{"formula": "cubic ordered AlAs0.75P0.25", "sg": "P-43m", "xc": "PBE+D3(BJ)", "bulk modulus [GPa]": 76}
{"formula": "trigonal ScTlMo2O8", "sg": "P-3m1", "case": "+1.2% uniaxial strain along [0001]", "xc": "PET-OMat-S (machine-learned potential)", "volume [Å³ per atom]": 19.3}
{"formula": "trigonal Ta2WNbSe8", "sg": "P3m1", "xc": "PBE+D3(BJ)", "calculated band gap [eV]": 0.00}
{"formula": "rock-salt PbSe", "sg": "Fm-3m", "case": "+1.6% biaxial strain in the (001) plane", "xc": "DFT-PBE", "lowest optical phonon at the zone centre (negative if imaginary) [cm⁻¹]": -30.33}
{"formula": "Hf3SnSe2S6", "case": "atomically thin sheet", "xc": "r2SCAN+rVV10", "ionization potential [eV]": 6.57}
{"formula": "β-trilithium antimonide", "xc": "PET-OMat-S (machine-learned potential)", "lowest optical phonon at the zone centre (negative if imaginary) [cm⁻¹]": 160.7}
{"formula": "NbCl5", "sg": "I4/m", "experiment": "NbCl5 (monoclinic, C2/m): formation enthalpy -797.5 kJ/mol (298 K)", "xc": "DFT-r2SCAN", "remark": "doubtful: it includes the strain energy of another functional's geometry", "formation energy [eV per atom]": -1.41}
{"formula": "WMo6C7", "sg": "Cm", "case": "-1% biaxial strain in the (100) plane", "xc": "DFT-PBE", "volume [Å³ per atom]": 10.3}
{"formula": "GeBiSbTe4", "case": "atomically thin sheet", "xc": "DFT-PBEsol", "remark": "doubtful", "electron affinity [eV]": 4.76}
{"formula": "HfWO4", "sg": "P4/mmm", "xc": "WC", "density of states within about 0.2 eV of the Fermi level [states/eV per atom]": 0.684}
{"formula": "Pt3Mg3Sn2", "sg": "Pmm2", "xc": "DFT-PBEsol", "remark": "doubtful: it includes the strain energy of another functional's geometry", "formation energy [eV per atom]": -0.39}
{"formula": "tetragonal YSc2InN4", "sg": "I4/mmm", "case": "+1.5% uniaxial strain along [100]", "xc": "PET-MAD-S 1.6 (machine-learned potential)", "energy relative to the unstrained cell [meV/atom]": 2.326, "uniaxial stress, positive in tension [GPa]": 3.872}
{"formula": "monoclinic ordered NiSi0.75Ge0.25", "sg": "Pm", "xc": "DFT-PBE", "formation energy [eV per atom]": -0.41}
{"formula": "MgSn2ZnO4", "sg": "I4mm", "xc": "PBE+D3(BJ)", "lattice constant a [Å]": 5.483, "lattice constant c [Å]": 9.022, "density [g/cm³]": 4.788, "mean distance to the nearest neighbour [Å]": 2.063}
{"formula": "In3Ga2AlAs6", "sg": "P-4m2", "xc": "HSE03", "calculated band gap [eV]": 0.82}
{"formula": "monoclinic In3Al3P4As2", "sg": "Cm", "case": "+1.6% biaxial strain in the (010) plane", "xc": "DFT-PBEsol", "volume [Å³ per atom]": 24.1}
{"formula": "orthorhombic W3Ni2Al4", "sg": "C222", "xc": "DFT-PBEsol", "volume [Å³ per atom]": 14.0}
{"formula": "cubic iron monoaluminide", "sg": "Pm-3m", "case": "+2.4% biaxial strain in the (001) plane, other dimensions held", "xc": "DFT-PBE", "remark": "without LO-TO splitting", "highest zone-center phonon frequency [cm⁻¹]": 320}
{"formula": "ferroelectric LiNbO3", "sg": "R3c", "experiment": "C33 245 GPa (single crystal, constant field), C44 60 GPa (single crystal), Poisson's ratio 0.25, longitudinal speed of sound 6.617 km/s (trigonal, single crystal, 293 K, Hill average of single-crystal constants, adiabatic, resonance), transverse speed of sound 3.777 km/s (trigonal, single crystal, 293 K, Hill average of single-crystal constants, adiabatic, resonance), Debye temperature 560 K (calorimetric, approximate; same value from elastic constants)", "xc": "DFT-PBEsol", "elastic constant C33 [GPa]": 237.8, "elastic constant C44 [GPa]": 61.90, "Poisson's ratio (Hill average)": 0.258, "longitudinal speed of sound in a polycrystal [km/s]": 6.639, "transverse speed of sound in a polycrystal [km/s]": 3.793, "elastic Debye temperature [K]": 572.9}
{"formula": "rhombohedral CdMnTe2", "sg": "R3m", "xc": "DFT-PBEsol", "remark": "not the ground state", "largest spin moment on one atom [μB]": 4.323}
{"formula": "triclinic Ba3B6Ge2O16", "sg": "P-1", "case": "-2% biaxial strain in the (001) plane", "experiment": "unstrained Ba3B6Ge2O16 (P-1): volume 11.74 Å³/atom (293 K, diffraction)", "xc": "DFT-PBEsol", "volume [Å³ per atom]": 11.5}
{"formula": "tetragonal TiNbN2", "sg": "P4/mmm", "case": "-0.75% biaxial strain in the (001) plane", "xc": "DFT-PBE", "strain normal to the (001) plane [%]": 0.387}
{"formula": "CdMn2ZnS4", "sg": "Pm", "xc": "DFT-HSE06", "remark": "not the ground state", "largest spin moment on one atom [μB]": 4.497}
{"formula": "orthorhombic MnZnH4", "sg": "Cmmm", "xc": "DFT-PBE", "volume [Å³ per atom]": 8.1}
{"formula": "In2PAs", "sg": "P3m1", "xc": "DFT (LDA)", "volume [Å³ per atom]": 26.2}
{"formula": "orthorhombic plumbous oxide", "sg": "Cmce", "experiment": "PbO (phase not stated): band gap 2.0 eV (indirect)", "xc": "HSE06@PBE", "calculated band gap [eV]": 2.57}
{"formula": "tetragonal ordered HgCl0.5I0.5", "sg": "I4mm", "xc": "DFT (LDA)", "bulk modulus [GPa]": 28}
{"formula": "PtIn2", "sg": "Fm-3m", "case": "+2% biaxial strain in the (001) plane", "xc": "DFT-PBEsol", "lowest optical phonon at the zone centre (negative if imaginary) [cm⁻¹]": 127.3}
{"formula": "PdNiCu2Sn4", "sg": "P-3m1", "case": "on the lattice of PdNiAu2Sn4", "xc": "DFT-PBEsol", "calculated band gap [eV]": 0.00}
{"formula": "tetragonal PdNiAl4", "sg": "P4/mmm", "xc": "DFT-PBE", "density [g/cm³]": 4.574, "mean distance to the nearest neighbour [Å]": 2.501, "lattice constant a [Å]": 4.199, "lattice constant c [Å]": 5.622, "mean distance from the Ni site to its 8 nearest neighbours [Å]": 2.488}
{"formula": "monoclinic ordered Hg0.75Zn0.25Se0.5Te0.25S0.25", "sg": "Pm", "case": "+1% biaxial strain in the (001) plane", "xc": "DFT-PBEsol", "lattice constant a [Å]": 7.474, "lattice constant b [Å]": 4.318, "lattice constant c [Å]": 7.393, "density [g/cm³]": 7.296, "mean distance to the nearest neighbour [Å]": 2.556, "shortest distance from Te to its first shell of neighbours [Å]": 2.745}
{"formula": "Mn5Si3-type Zr5Si3", "sg": "P63/mcm", "experiment": "formation enthalpy -613 kJ/mol", "xc": "vdW-DF-C09", "formation energy [eV per atom]": -0.88}